DFT results

Formula & Space group & System & Functional & Remark & Calculated band gap [eV] & lab value \\
\hline
orthorhombic magnesium silicon nitride(010) surface & Pna2₁ & slab thickness = 9.7 Å & PBE0@PBE & - & 5.0 & bulk MgSiN2 (wurtzite-type superstructure, orthorhombic, Pna21): band gap = 5.6 eV (powder, X-ray absorption and emission spectroscopy) \\
SnPtS2Se2 & P2/m & - & HSE06@PBE & - & 0.6 & - \\
triclinic KNaBaSnO₄ & P-1 & - & GGA-PBEsol & - & 1.4 & - \\
HfZrTiN3 & Imm2 & - & rVV10 & - & 0.0 & - \\
HgZn2O3 & Cm & - & r²SCAN & doubtful: the k-points may have missed a band edge, or a crossing of bands & 0.2 & - \\
ZrSb & - & (001) thin film, thickness ≈ 8 Å, Pb substituted for the outermost Sb & r²SCAN & - & 0.0 & - \\
orthorhombic Mg₂Hg₂Se₃S & Fmm2 & - & GW (G₀W₀@PBE) & - & 1.4 & - \\
SnSi2GeO8 & C2 & - & LDA & - & 3.3 & - \\
GeS2 & P42/nmc & - & PBE+D2 & - & 1.0 & GeS2 (amorphous): optical gap = 3.2 eV (298 K, approximate) \\
hexagonal indium metal(0001) surface & P6₃/mmc & slab thickness = 8.3 Å & GGA-PBE & - & 0.0 & bulk In (I4/mmm): band gap = 0 eV (a metal, no gap) \\
boron nitride & - & (110) thin film, thickness ≈ 8 Å, Al substituted for the outermost B & GGA-PBEsol & doubtful: the gap is so narrow that the bands may be crossed or inverted & 0.0 & - \\
GeSiO4 & C2221 & (110) surface, 10.0 Å film & HSE06@PBE & - & 5.7 & - \\
LaSi2NbO8 & I-4m2 & - & HSEsol & - & 3.8 & - \\
elemental silicon-I & - & - & HSEsol & - & 1.1 & band gap = 1.12 eV (adamantine, 300 K) \\
orthorhombic ordered GaP₀.₂₅Sb₀.₇₅ & Amm2 & - & PBE+D3(BJ) & - & 0.0 & - \\
Sr2ZrTiO6 & I4/m & (100) surface, 5.6 Å film & LDA+U & - & 4.0 & - \\